Task: estimate the r²SCAN result for TiFe$_{3}$N [P4/nmm].
Answer: atomic volume 11.0 Å3/atom

Task: estimate the r²SCAN+U result for Mg$_{2}$Mn$_{2}$CrO$_{8}$ [C2/m].
Answer: ΔH$_{f}$ -2.19 eV atom⁻¹

Q: What does PBE give for Er2Ir5B2 [R-3m]?
A: The ΔH$_{f}$ is -0.75 eV atom⁻¹.

Q: What does r²SCAN+rVV10 give for Ra2BiI [Amm2]?
A: The magnetic moment is 0.00 μB per atom.

Task: estimate the HSEsol result for HfCsO2F [P4/mmm, no. 123].
Answer: atomic volume 15.1 Å3/atom

Task: estimate the PBE0 result for KMg(CO$_{3}$)(HCO$_{3}$)·H$_{2}$O [P1].
Answer: computed direct gap E$_{g}$^dir 6.95 eV, volumetric mass density 2.31 g/cm^3 and formation energy ΔE$_{cp}$ relative to the most competing phases 50 meV atom⁻¹

Q: What does r²SCAN+U give for Li2FeF4 [Pbam] (remark: the magnetic order is undecided)?
A: The largest site-resolved magnetic moment is 3.43 μB, the volume magnetization μ$_{0M}$ is 0.62 T and the energy of the lowest non-ferromagnetic order relative to the ferromagnetic state is 0.0 meV per magnetic atom.

Q: What does r²SCAN give for Sc$_{3}$MnCo$_{4}$ [Im$\bar{3}$m]?
A: The largest site-resolved magnetic moment is 3.43 μB, the volume magnetization μ$_{0M}$ is 0.53 T, the magnitude of the spin polarization at the Fermi level is 13 % and the energy of the lowest non-ferromagnetic order relative to the ferromagnetic state is 76.8 meV per magnetic atom.

Task: estimate the r²SCAN+U result for SrMnTc2O6 [Pmn21].
Answer: volumetric mass density 6.20 g/cm^3

Task: estimate the r²SCAN+rVV10 result for SnBr$_{2}$ (stannous bromide) [C222$_{1}$].
Answer: atomic volume 33.7 Å3/atom

Task: estimate the HSE06 result for wurtzite-derived orthorhombic zinc tin nitride [Pna2$_{1}$].
Answer: atomic volume 13.5 Å3/atom

Q: What does r²SCAN+U give for CuMn$_{2}$F$_{6}$ [C2/m]?
A: The largest site-resolved magnetic moment is 4.18 μB, the volume magnetization μ$_{0M}$ is 0.96 T and the energy of the lowest non-ferromagnetic order relative to the ferromagnetic state is -64.7 meV per magnetic atom.

Task: estimate the r²SCAN result for Hg$_{5}$Ge$_{2}$Se$_{8}$ [P$\bar{4}$].
Answer: ΔH$_{f}$ -0.20 eV atom⁻¹

Q: What does r²SCAN give for LiMgAlF$_{6}$ [P312]?
A: The volumetric mass density is 3.32 g/cm^3, the formation energy ΔE$_{cp}$ relative to the most competing phases is 32 meV atom⁻¹ and the energy of cohesion is 5.04 eV atom⁻¹.

Q: What does r²SCAN give for K$_{2}$HgO$_{2}$ [I4/mmm]?
A: The magnetic moment is 0.00 μB per atom.

Task: estimate the r²SCAN+rVV10 result for Cs2Tl5Br7 [R-3m].
Answer: volumetric mass density 6.59 g/cm^3, formation energy ΔE$_{cp}$ relative to the most competing phases 12 meV atom⁻¹ and energy of cohesion 2.95 eV atom⁻¹

Q: What does G0W0 from r²SCAN give for Sc2CI2 [R-3m] (start: r²SCAN)?
A: The lowest direct E$_{g}$^QP (G0W0 from r2SCAN) is 2.09 eV and the minimum direct gap minus fundamental gap from G0W0 on top of r2SCAN is 0.81 eV.

Q: What does PBEsol give for Zr2TiNi9 [R-3m]?
A: The magnetic moment is 0.00 μB per atom.

Q: What does r²SCAN give for LiFe$_{5}$S$_{8}$ [P$\bar{4}$2m]?
A: The ΔH$_{f}$ is -0.59 eV atom⁻¹.

Task: estimate the r²SCAN+rVV10 result for Cu2BeS2 [I-42d].
Answer: atomic volume 15.7 Å3/atom

Q: What does PBE give for NaCaSbO$_{3}$ [P6$_{3}$]?
A: The atomic volume is 16.2 Å3/atom.

Q: What does r²SCAN give for maxwellite-type NaFe(SO$_{4}$)F?
A: The largest site-resolved magnetic moment is 3.35 μB, the volume magnetization μ$_{0M}$ is 0.00 T and the energy of the lowest non-ferromagnetic order relative to the ferromagnetic state is -33 meV per magnetic atom.

Q: What does PBE give for LiVMoO$_{6}$ [Immm]?
A: The ΔH$_{f}$ is -2.18 eV atom⁻¹.

Q: What does r²SCAN+rVV10 give for USbP [P4/nmm]?
A: The atomic volume is 23.3 Å3/atom.

Task: estimate the r²SCAN result for Fe3Co4Ge [Im-3m].
Answer: volumetric mass density 8.54 g/cm^3, formation energy ΔE$_{cp}$ relative to the most competing phases 16 meV atom⁻¹, energy of cohesion 4.79 eV atom⁻¹ and electronic density of states at the Fermi level N(E$_{F}$) 0.27 per eV per atom

Task: estimate the HSEsol result for cubic vacancy-ordered double perovskite rubidium hexaiodostannate.
Answer: computed energy band gap 0.79 eV

Task: estimate the PBE result for MnPCl$_{8}$ [P4$_{2}$/n].
Answer: atomic volume 38.5 Å3/atom

Q: What does HSE06+D3 give for rhombohedral yttrium oxychloride?
A: The atomic volume is 18.6 Å3/atom.
As measured, YOCl (P4/nmm) has a volume of 16.75 Å³/atom (diffraction).

Q: What does r²SCAN+rVV10 give for KNaPdF4 [Pmmm]?
A: The ΔH$_{f}$ is -2.34 eV atom⁻¹.

Q: What does r²SCAN+rVV10 give for Sr$_{3}$Bi$_{2}$ (tristrontium dibismuthide) [R$\bar{3}$c]?
A: The volumetric mass density is 4.96 g/cm^3 and the energy of cohesion is 3.20 eV atom⁻¹.

Task: estimate the PBE result for Ba$_{3}$NiTa$_{2}$O$_{9}$ (barium nickel tantalate) [P$\bar{3}$m1].
Answer: largest site-resolved magnetic moment 1.60 μB, volume magnetization μ$_{0M}$ 0.00 T and energy of the lowest non-ferromagnetic order relative to the ferromagnetic state -3 meV per magnetic atom

Q: What does r²SCAN give for Ba2SrIrO6 [Fm-3m]?
A: The largest site-resolved magnetic moment is 1.17 μB and the volume magnetization μ$_{0M}$ is 0.00 T.